Computed values

| Formula | Space group | System | Method | Remark | Result | expt. |
|---|---|---|---|---|---|---|
| inverse perovskite La3InN | - | - | PBE | - | density of electronic states g(E) within roughly 0.2 eV on either side of the Fermi level 0.526 states/eV per atom | - |
| delta-HfN | - | +1.2% biaxial strain in the (110) plane | PBEsol | - | density of electronic states g(E) within roughly 0.2 eV on either side of the Fermi level 0.307 states/eV per atom; average vF 10.71 10⁵ m/s; ħω_p (directional average) 9.159 eV; bulk resistivity × MFP, directional mean 6.620 10⁻¹⁶ Ω m²; E(ε) − E(0) 5.645 meV atom⁻¹; mean biaxial stress (tension positive) 6.307 GPa | HfN (Fm-3m): plasma energy = 8.01 eV (film, 295 K, Drude-Lorentz fit to published optical spectra) |
| fcc Li | - | - | PBEsol+SOC | - | density of electronic states g(E) within roughly 0.2 eV on either side of the Fermi level 0.499 states/eV per atom; average vF 7.926 10⁵ m/s | - |
| WGeSi | I4mm | - | PBEsol | - | density of electronic states g(E) within roughly 0.2 eV on either side of the Fermi level 0.160 states/eV per atom; average vF 4.945 10⁵ m/s; shear modulus (VRH average) 167.3 GPa; Hill-averaged Young's modulus 396.8 GPa; C11 385.1 GPa; C12 134.4 GPa | - |
| D022 TaAl3 | I4/mmm | -3.6% biaxial strain in the (110) plane | PBEsol | - | density of electronic states g(E) within roughly 0.2 eV on either side of the Fermi level 0.134 states/eV per atom; ħω_p (directional average) 1.832 eV; bulk resistivity × MFP, directional mean 56.47 10⁻¹⁶ Ω m²; E(ε) − E(0) 48.57 meV atom⁻¹; mean biaxial stress (tension positive) -14.88 GPa | - |
| alpha-Ti | - | - | r²SCAN | - | density of electronic states g(E) within roughly 0.2 eV on either side of the Fermi level 0.906 states/eV per atom; average vF 2.944 10⁵ m/s; ħω_p (directional average) 3.909 eV; basal-plane Drude plasma energy ħω_p 3.854 eV; intraband plasma energy for polarisation parallel to the c axis 4.016 eV; bulk resistivity × MFP, directional mean 12.08 10⁻¹⁶ Ω m² | plasma energy = 2.52 eV (Drude fit by eye to infrared optical constants) |
| MgPdBi | F-43m | on the lattice of MgNiBi | PBEsol | - | density of electronic states g(E) within roughly 0.2 eV on either side of the Fermi level 0.358 states/eV per atom; average vF 9.010 10⁵ m/s | - |
| Mo2RuCu | P4mm | - | r²SCAN | - | density of electronic states g(E) within roughly 0.2 eV on either side of the Fermi level 0.943 states/eV per atom; average vF 2.677 10⁵ m/s | - |
| CsCl-type LiAg | - | - | r²SCAN | - | density of electronic states g(E) within roughly 0.2 eV on either side of the Fermi level 0.277 states/eV per atom; average vF 10.75 10⁵ m/s; ħω_p (directional average) 7.745 eV; bulk resistivity × MFP, directional mean 9.768 10⁻¹⁶ Ω m² | - |
| CsCl-type MgPd | - | - | r²SCAN | doubtful: the k-mesh, or the interpolation on it, may be too coarse | density of electronic states g(E) within roughly 0.2 eV on either side of the Fermi level 0.431 states/eV per atom; average vF 8.272 10⁵ m/s | - |
| TaMoN2 | P-6m2 | - | LDA | - | density of electronic states g(E) within roughly 0.2 eV on either side of the Fermi level 0.425 states/eV per atom; average vF 5.076 10⁵ m/s | - |
| Mg2Cd | Fm-3m | on the lattice of Mg2Sn | r²SCAN | - | density of electronic states g(E) within roughly 0.2 eV on either side of the Fermi level 0.479 states/eV per atom; average vF 9.721 10⁵ m/s; ħω_p (directional average) 7.161 eV; bulk resistivity × MFP, directional mean 10.30 10⁻¹⁶ Ω m² | - |
| SrAg5 | P6/mmm | - | rSCAN | - | density of electronic states g(E) within roughly 0.2 eV on either side of the Fermi level 0.395 states/eV per atom | - |
| B2 IrAl | Pm-3m | - | BLYP | doubtful | density of electronic states g(E) within roughly 0.2 eV on either side of the Fermi level 0.342 states/eV per atom | - |
| AlPN2 | P-4m2 | on the lattice of AlBN2 | PBE+D3(BJ) | - | density of electronic states g(E) within roughly 0.2 eV on either side of the Fermi level 0.326 states/eV per atom | - |
| ZrWC | P3m1 | - | PBE | - | density of electronic states g(E) within roughly 0.2 eV on either side of the Fermi level 0.521 states/eV per atom; average vF 2.065 10⁵ m/s | - |